First-principles data

m-lithium zirconate, +3% biaxial (001) strain at constant perpendicular cell length
functional: PBE
remark: doubtful
harmonic average of the effective mass of holes over crystal directions: 1.382 m_0

Ga2AlNSb2 (Imm2)
functional: PBE
enthalpy of formation: -0.04 eV atom⁻¹

SbAs (antimony arsenide) (R3m), strained +1.5% in shear between [11-20] and [0001]
functional: SevenNet-l3i5 (machine-learned potential)
minimum optical phonon frequency ω_min at the Γ point (imaginary modes negative): 127.1 cm⁻¹

AuCu3-type lanthanum tristannide
functional: r2SCAN
average volume per atom: 27.5 Å3/atom
expt.: volume 27.34 Å³/atom (diffraction)

Ba3HfTi2O9 (P4/mmm), ε_[001] = +2%, uniaxial
functional: PBE
conduction-band effective mass: 0.67 m_0

HgF (I4/mmm)
functional: LDA
average volume per atom: 17.1 Å3/atom
expt.: volume 18.25 Å³/atom (diffraction)

CsRbTeI6 (F-43m), ε_[001] = +4.5%, uniaxial
functional: PBEsol
conduction-band effective mass: 0.24 m_0

Ca4Fe2O7 (Cmce)
functional: PBE+U
largest on-site spin moment: 4.150 μB